r2SCAN predicts that leiteite ZnAs2O4 has a mean atomic volume of 14.6 Å3/atom. Measurements on it find a volume of 14.33 Å³/atom (diffraction).

r2SCAN gives MgHf2B3 (P-3m1) a mean atomic volume of 13.0 Å3/atom.

HSEsol predicts that B3 MgTe has a mean atomic volume of 33.1 Å3/atom. In the lab, MgTe (P63mc) shows a volume of 32.42 Å³/atom (diffraction).

r²SCAN+U gives Ba4Ni4MoO3(PO4)(P2O7)3 (P1) a mean atomic volume of 13.1 Å3/atom.

r2SCAN predicts that Li6VO5Cl (F-43m) has a mean atomic volume of 11.4 Å3/atom.

r²SCANh gives Na3LiMo6Se8 (P-1) a mean atomic volume of 20.1 Å3/atom.

r2SCAN predicts that Li2NbNi9Zn4Sb2 (I4/mmm) has a mean atomic volume of 13.3 Å3/atom.

r2SCAN predicts that HfO2 (C2/m) has a mean atomic volume of 14.5 Å3/atom. Experiment gives HfO2 (P21/c) a volume of 11.53 Å³/atom (diffraction).

r²SCAN+U+rVV10 gives CrCl2 (C2/m) a mean atomic volume of 22.6 Å3/atom. Measurements on CrCl2 (Pnnm) find a volume of 23.00 Å³/atom (diffraction).

r²SCAN+rVV10 predicts that CdSn2As2 (R-3m) has a mean atomic volume of 24.2 Å3/atom.

HSEsol predicts that CaSiN2 (P2_12_12_1) has a mean atomic volume of 12.1 Å3/atom. Experiment gives CaSiN2 (Pbca) a volume of 12.11 Å³/atom (150 K, diffraction).

HSEsol gives CaBi2O6 (P-31m) a mean atomic volume of 14.3 Å3/atom.

r2SCAN predicts that Ti2Re3Al (P6_3/mmc) has a mean atomic volume of 15.8 Å3/atom.

r²SCAN+D4 predicts that ScSe2 (P-3m1) has a mean atomic volume of 24.7 Å3/atom.

r²SCAN+rVV10 predicts that Na3W10Si16 (I4/mmm) has a mean atomic volume of 15.3 Å3/atom.

r²SCANh predicts that Zn2GeTe4 (I-4) has a mean atomic volume of 30.2 Å3/atom.

r2SCAN gives Pt2CuZn (P4/mmm) a mean atomic volume of 13.8 Å3/atom.

r2SCAN predicts that BaB2C5H2 (C2/m) has a mean atomic volume of 13.9 Å3/atom.

r²SCAN+rVV10 gives BaBi3 (Pm-3m) a mean atomic volume of 33.4 Å3/atom.

r2SCAN predicts that CaMoS4 (C2/m) has a mean atomic volume of 28.2 Å3/atom.

r2SCAN predicts that Ba4BiSc2O6 (I4/mmm) has a mean atomic volume of 20.1 Å3/atom.

r2SCAN predicts that Li4FeCoN2 (P-3m1) has a mean atomic volume of 10.9 Å3/atom.

r2SCAN predicts that Sc5Si3 (P63/mcm) has a mean atomic volume of 19.6 Å3/atom.

HSE06 gives Cu2SiSe3 (Imm2) a mean atomic volume of 21.0 Å3/atom.

HSE06 predicts that PdTi7Ge16O48 (P2) has a mean atomic volume of 12.8 Å3/atom.

r2SCAN gives Zr7N8 (P-1) a mean atomic volume of 12.7 Å3/atom.

r2SCAN predicts that Ta2Ru8Ga7Ge (Amm2) has a mean atomic volume of 14.2 Å3/atom.

r2SCAN predicts that Ni5Fe4S4 (I4/m) has a mean atomic volume of 13.4 Å3/atom.

r²SCANh gives TlCuZn10S12 (P3) a mean atomic volume of 20.0 Å3/atom.

r²SCANh gives CuZn7Al7GeP8S8 (Cm) a mean atomic volume of 19.8 Å3/atom.

r2SCAN predicts that Na26InNb7O32 (P1) has a mean atomic volume of 12.2 Å3/atom.

r2SCAN predicts that NaB3As (P-3m1) has a mean atomic volume of 14.1 Å3/atom.